Ti₃Ru (space group Immm) by PBEsol => electronic density of states near the Fermi level (within about 0.2 eV) 1.100 states/eV per atom, Fermi velocity averaged over the Fermi surface 2.734 10⁵ m/s, Hill shear modulus 77.92 GPa, Hill-averaged Young's modulus 200.8 GPa, Poisson's ratio (Voigt–Reuss–Hill average) 0.289, longitudinal acoustic velocity (polycrystalline average) 6.268 km/s
Sn₂GePb₅ (space group Pm), +4.5% biaxial strain in the (001) plane by MVS => electronic density of states near the Fermi level (within about 0.2 eV) 0.143 states/eV per atom
Hf₆PtAl₂ (space group P-62m) by HSEsol => electronic density of states near the Fermi level (within about 0.2 eV) 0.569 states/eV per atom
ordered Na₂InP₀.₅Sb₀.₅ (space group Amm2), on the lattice of Na4Ag2PSb by optB88-vdW => electronic density of states near the Fermi level (within about 0.2 eV) 0.501 states/eV per atom
InGa3P2Bi2 (space group Pm) by PBEsol => electronic density of states near the Fermi level (within about 0.2 eV) 0.171 states/eV per atom
Sc₂RuIn (space group P4/mmm), at 1 GPa by r²SCAN => electronic density of states near the Fermi level (within about 0.2 eV) 0.316 states/eV per atom, Fermi velocity averaged over the Fermi surface 6.292 10⁵ m/s
TaPtCuAl (space group F-43m) by LDA => electronic density of states near the Fermi level (within about 0.2 eV) 0.486 states/eV per atom, Fermi velocity averaged over the Fermi surface 4.787 10⁵ m/s
Sc2TeSe3 (space group P-4m2), on the lattice of Y2TeSe3 by PBEsol+SOC => electronic density of states near the Fermi level (within about 0.2 eV) 0.253 states/eV per atom
CaYAuAg (space group F-43m) by TPSS => electronic density of states near the Fermi level (within about 0.2 eV) 0.695 states/eV per atom, Fermi velocity averaged over the Fermi surface 5.691 10⁵ m/s
WVS₃Se (space group P3m1) by HSE06+D3(BJ) => electronic density of states near the Fermi level (within about 0.2 eV) 0.069 states/eV per atom, DOS spin polarization near E_F 19.63 %, Hill shear modulus 48.80 GPa, Hill-averaged Young's modulus 117.6 GPa, second-order elastic constant C11 216.6 GPa, second-order elastic constant C12 34.44 GPa
Co₃Si (space group Pm-3m), +0.75% biaxial strain in the (111) plane by LDA (VWN) => electronic density of states near the Fermi level (within about 0.2 eV) 1.623 states/eV per atom, Fermi velocity averaged over the Fermi surface 1.662 10⁵ m/s, DOS spin polarization near E_F -36.13 %, largest local magnetic moment (spin contribution) 0.509 μ_B
Ta (space group Im-3m), +2.4% uniaxial strain along [111] by r2SCAN+SOC => electronic density of states near the Fermi level (within about 0.2 eV) 1.349 states/eV per atom, Fermi velocity averaged over the Fermi surface 5.740 10⁵ m/s, direction-averaged ω_p 8.591 eV, ab-plane unscreened plasma frequency 8.584 eV, ω_p ∥ c 8.604 eV, ⟨ρλ⟩ (orientational average) 4.382 10⁻¹⁶ Ω m²; vs lab value: unstrained Ta (Im-3m): plasma energy 7.2 eV (295 K, Drude fit), plasma energy 6.2 eV
SrScIr₄ (space group F-43m), on the lattice of SrYIr4 by HSE06 => electronic density of states near the Fermi level (within about 0.2 eV) 0.695 states/eV per atom
LaOsSi3 (space group I4mm) by WC => electronic density of states near the Fermi level (within about 0.2 eV) 0.371 states/eV per atom
Ti3In (space group Pm-3n) by r²SCAN => electronic density of states near the Fermi level (within about 0.2 eV) 1.242 states/eV per atom
AuGeTe4 (space group C2/m), +2.4% biaxial strain in the (010) plane, other dimensions held by rev-vdW-DF2 => electronic density of states near the Fermi level (within about 0.2 eV) 0.587 states/eV per atom, strain energy per atom 10.09 meV/atom, average in-plane stress (tensile positive) 2.131 GPa
Mg₂Cu₃S₄Te (space group R3m), +1.5% uniaxial strain along [0001] by LDA => electronic density of states near the Fermi level (within about 0.2 eV) 0.585 states/eV per atom, strain energy per atom 1.169 meV/atom, tension-positive uniaxial stress 1.383 GPa
ZnCuSb₂ (space group Amm2) by LDA => electronic density of states near the Fermi level (within about 0.2 eV) 0.322 states/eV per atom, Fermi velocity averaged over the Fermi surface 9.742 10⁵ m/s
In₂Pd₃Zn (space group P4/mmm), on the lattice of Mg2Pd3Zn by optB88-vdW => electronic density of states near the Fermi level (within about 0.2 eV) 0.393 states/eV per atom
Ca₂PdNiZn (space group Imm2), at 20 GPa by vdW-DF-cx => electronic density of states near the Fermi level (within about 0.2 eV) 0.439 states/eV per atom
MnIrGa (space group I4mm) by LDA (remark: not the ground state) => electronic density of states near the Fermi level (within about 0.2 eV) 0.836 states/eV per atom, Fermi velocity averaged over the Fermi surface 2.538 10⁵ m/s, DOS spin polarization near E_F 30.34 %, largest local magnetic moment (spin contribution) 1.163 μ_B
La₂AlSi (space group Pmc2₁) by r²SCAN => electronic density of states near the Fermi level (within about 0.2 eV) 0.920 states/eV per atom
La₂Au₃Zn (space group Pmm2) by vdW-DF-C09 => electronic density of states near the Fermi level (within about 0.2 eV) 0.738 states/eV per atom
Mg₃Rh₂Au (space group Cmmm) by OFR2 => electronic density of states near the Fermi level (within about 0.2 eV) 0.247 states/eV per atom
HfNbAsP (space group P-6m2), on the lattice of HfZrAsP by rSCAN => electronic density of states near the Fermi level (within about 0.2 eV) 0.465 states/eV per atom
Ga₃AlN₃P (space group P3m1) by PBEsol => electronic density of states near the Fermi level (within about 0.2 eV) 0.059 states/eV per atom, Hill shear modulus 69.47 GPa, Hill-averaged Young's modulus 179.3 GPa, second-order elastic constant C11 230.3 GPa, second-order elastic constant C12 99.07 GPa, second-order elastic constant C13 81.51 GPa
NiCo₂Sn₂ (space group P3m1) by HSE06 => electronic density of states near the Fermi level (within about 0.2 eV) 0.329 states/eV per atom, Hill shear modulus 73.49 GPa, Hill-averaged Young's modulus 190.4 GPa, second-order elastic constant C11 272.1 GPa, second-order elastic constant C12 146.1 GPa, second-order elastic constant C13 62.39 GPa
HfAg (space group P21/m), on the lattice of HfPd by HSE06 => electronic density of states near the Fermi level (within about 0.2 eV) 0.641 states/eV per atom, Fermi velocity averaged over the Fermi surface 3.478 10⁵ m/s
NiRhAl₂ (space group Fm-3m) by r²SCAN => electronic density of states near the Fermi level (within about 0.2 eV) 0.597 states/eV per atom, Fermi velocity averaged over the Fermi surface 4.979 10⁵ m/s, direction-averaged ω_p 6.544 eV, ⟨ρλ⟩ (orientational average) 7.469 10⁻¹⁶ Ω m²
Zr₃TiO (space group Pm-3m) by WC => electronic density of states near the Fermi level (within about 0.2 eV) 0.843 states/eV per atom
Zr2CoRh (space group P4/mmm) by LDA => electronic density of states near the Fermi level (within about 0.2 eV) 1.095 states/eV per atom, Fermi velocity averaged over the Fermi surface 3.859 10⁵ m/s, largest local magnetic moment (spin contribution) 0.000 μ_B
Sr₂Pd₂Ag (space group Immm), +2.25% shear strain between [010] and [100] by TPSS => electronic density of states near the Fermi level (within about 0.2 eV) 0.337 states/eV per atom